First-principles data

* calcium gallium phosphide (CaGa2P2) in #194, neutral vacancy on the P sublattice (V_P), vs. pure elements, 30 atoms/cell: MS2 (remark: doubtful: it includes the strain energy of another functional's geometry) formation energy 3.22 eV
* lithium scandium oxide (LiScO2) in #92, (001) facet, thickness t = 8.2 Å: rSCAN electron affinity (EA) 1.44 eV
* gallium scandium nitride (GaSc5N6) in #164: LDA a 3.120 angstrom, cell length c 15.12 angstrom
* fluorite-type CoSi2, (111) facet, thickness t = 12.2 Å: WC density of states within about 0.2 eV of the Fermi energy 0.511 states/eV per atom
* ordered Al0.5Ga1.5O3 in #8: PBE polycrystalline shear modulus in the Voigt-Reuss-Hill approximation 76.95 GPa, Hill Young's modulus EH 199.6 GPa, excess enthalpy over a mechanical mixture of C2/m Ga2O3 and C2/m Al2O3 0.258 meV/atom
* CaMg2Sb2, (0001) film, about 8 Å thick, with Cd for the outermost Mg: PBE ionisation energy 4.08 eV
* tin silicide (SnSi2) in #156: PBEsol density of states within about 0.4 eV of the Fermi energy 0.102 states/eV per atom
* 3C-SiC, (110) facet, d_slab = 7.8 Å, hydrogen termination: MS2 computed lowest direct bandgap 2.540 eV [measured: bulk SiC (3C, F-43m): smallest direct gap = 6.0 eV (298 K)]
* MgHf2N3I in P4/mmm: PBEsol mean atomic volume 14.7 Å³/atom
* ordered Zr0.5Ti0.5O2 in #11, (010) facet, thickness t = 7.7 Å: PBEsol electron affinity (EA) 3.64 eV
* B19 PtMo, (100) facet, thickness t = 9.0 Å: PBE density of states within about 0.2 eV of the Fermi energy 0.949 states/eV per atom
* cubic AlN in #216, (110) facet, thickness t = 15.6 Å: MEAM (force field) surface energy σ 1.80 J m-2
* Hf2Zr2Se4Te3S, sheet: PBE (remark: doubtful) ionisation energy 5.13 eV
* TiV3Mn4B4 in Amm2: SevenNet-l3i5 (machine-learned potential) θD from the mean sound velocity 664.8 K
* rock-salt ZrN, Nb dopant on a Zr site (Nb_Zr), on 1 of 16 sublattice sites: PBEsol substitution energy 1.53 eV
* antifluorite Li2Te, (110) facet, thickness t = 11.5 Å: r²SCAN+D3(BJ) (remark: doubtful: it includes the strain energy of another functional's geometry) surface energy σ 0.49 J m-2
* beta-GaSe in P63/mmc: PET-OMAD-S+D3(BJ) (machine-learned potential) mean atomic volume 22.9 Å³/atom [measured: volume = 24.13 Å³/atom (diffraction)]
* ordered SnS1.5Se0.5 in #10, Bi dopant on a Se site (Bi_Se), on 1 of 4 sublattice sites: PBE+D3 (remark: doubtful: it includes the strain energy of another functional's geometry) substitution energy 1.38 eV
* CaCO in #107, (100) facet, thickness t = 9.0 Å: PBE+D3 (remark: doubtful: it includes the strain energy of another functional's geometry) surface energy σ 0.65 J m-2
* ordered InSe0.5S0.5 in #160, 2D form, 4 monolayers: r²SCAN+rVV10 (remark: doubtful) electron affinity (EA) 4.94 eV
* Co in #229: PBE a 2.806 angstrom, density 8.858 g/cm³, ⟨dNN⟩ 2.430 angstrom, average distance d_avg from Co to the 8 nearest atoms 2.430 angstrom [measured: a = 2.82 Å (bcc); Co (hexagonal, P63/mmc): density = 8.9 g/cm³ (298 K)]
* GaInPAs in #156: PBE a 4.129 angstrom, cell length c 6.797 angstrom
* Pt4Pd in C2/m: EAM (force field) mean atomic volume 14.9 Å³/atom
* Mg2Ag4Ge2Te5S3 in #1: PBEsol mean atomic volume 27.2 Å³/atom